Simulation summary

When wolframite NiWO₄ is calculated with revPBE, the local spin moment on Ni is 1.53 μ_B. As measured, it has an ordered moment of 2.25 μB (for Ni, by neutron diffraction, on a single crystal).
When alpha-NiS (P6₃/mmc, hexagonal) is calculated with HSEsol, the local spin moment on Ni is 1.41 μ_B. In the lab, it shows an ordered moment of 1.5 μB (for Ni, just below the first-order magnetic transition).
We ran rVV10 on rutile-type NiF₂ and found that its local spin moment on Ni is 1.61 μ_B. In experiments on it, the ordered moment is 2 μB (rutile, for Ni).
When pyrite-type NiS₂ (Pa3̄, cubic) is calculated with BLYP, the local spin moment on Ni is 0.85 μ_B. Experimentally, NiS2 (Pa-3) has an ordered moment of 1.17 μB (for Ni).
We ran B3LYP on 1T-NiTe₂ (P3̄m1, trigonal) and found that its local spin moment on Ni is 0.51 μ_B.
We ran vdW-DF3-opt2 on the Ni-V-Ga compound Ni₂VGa (Fm3̄m, cubic) and found that its local spin moment on Ni is 0.00 μ_B and its local spin moment on V is 0.00 μ_B.
When Ni3V2O8 (Cmce) is calculated with revPBE, the local spin moment on Ni is 1.51 μ_B. Experimentally, it has an ordered moment of 2.4 μB (single crystal, for Ni, 0.1 K, single-crystal neutron diffraction).
When nickelphosphide (Ni₃P) is calculated with AM05, the local spin moment on Ni is 0.00 μ_B.
We ran GGA-PBEsol on C16 Zr₂Ni (I4/mcm, tetragonal) and found that its local spin moment on Ni is 0.00 μ_B.
We ran PBE0 on Ba3NiSb2O9 (P63mc) and found that its local spin moment on Ni is 1.70 μ_B.
When austenitic Ni₂MnGa is calculated with r2SCANh, the local spin moment on Ni is 0.97 μ_B and the local spin moment on Mn is 3.96 μ_B. Experiment gives Ni2MnGa (Fm-3m) an ordered moment of 0.24 μB (L2_1, for Ni, extrapolated to 0 K, polarised neutron scattering) and an ordered moment of 2.27 μB (for Mn, 230 K, Mn on Mn site).
When monoclinic TaNi₃ is calculated with vdW-DF3-opt2, the local spin moment on Ni is 0.00 μ_B.
When LiNiPO4 (Pnma) is calculated with r2SCAN+U, the local spin moment on Ni is 1.73 μ_B. As measured, it has an ordered moment of 2.2 μB (for Ni, give or take 0.2, at 5 K, by neutron diffraction, on a single crystal).
We ran optB86b-vdW on dwornikite (NiSO₄·H₂O) and found that its local spin moment on Ni is 1.59 μ_B.
When perovskite KNiF3 (Pm-3m) is calculated with r2SCAN+D3, the local spin moment on Ni is 1.68 μ_B. When KNiF3 (Pm-3m) is measured, the ordered moment is 1.9 μB (perovskite, for Ni, neutron diffraction).
When Heusler Ni₂HfAl (Fm3̄m, cubic) is calculated with LDA, the local spin moment on Ni is 0.00 μ_B.
We ran optB88-vdW on γ′-Ni3Al (Pm-3m) and found that its local spin moment on Ni is 0.26 μ_B. When it is measured, the ordered moment is 0.075 μB (cubic Cu3Au type (L1_2), for Ni, magnetisation).
When NiSO4 (Cmcm) is calculated with BEEF-vdW, the local spin moment on Ni is 1.61 μ_B. Measurements on it find an ordered moment of 2.1 μB (orthorhombic, for Ni, 4.2 K).
When LaNiO₂ (lanthanum nickel oxide) (P4/mmm, tetragonal) is calculated with r2SCAN+rVV10, the local spin moment on Ni is 0.97 μ_B.
When Ba2NiWO6 (Fm-3m) is calculated with MS2, the local spin moment on Ni is 1.66 μ_B. In experiments on it, the ordered moment is 2.3 μB (perovskite, for Ni, neutron diffraction).
We ran r²SCAN on Ni₃TeO₆ (R3, rhombohedral) and found that its local spin moment on Ni is 1.63 μ_B. Experimentally, Ni3TeO6 (R3) has an ordered moment of 1.93 μB (for Ni, taken as equal on the three Ni sites, at 1.5 K, by neutron diffraction, on a powder).
When NiO (nickel oxide) (Fm3̄m, cubic) is calculated with optB88-vdW, the local spin moment on Ni is 1.35 μ_B. Measurements on it find an ordered moment of 1.81 μB (single crystal, for Ni, spin moment gS, neutron diffraction).
We ran GGA-PBE on L21 Ni₂MnIn and found that its local spin moment on Ni is 0.34 μ_B and its local spin moment on Mn is 3.53 μ_B. As measured, it has an ordered moment of 0.34 μB (for Ni, 15 K, XMCD) and an ordered moment of 3.7 μB (for Mn, 15 K, XMCD).
We ran MS2 on Ni₃S₂ (nickel sulfide) (R32, rhombohedral) and found that its local spin moment on Ni is 0.39 μ_B.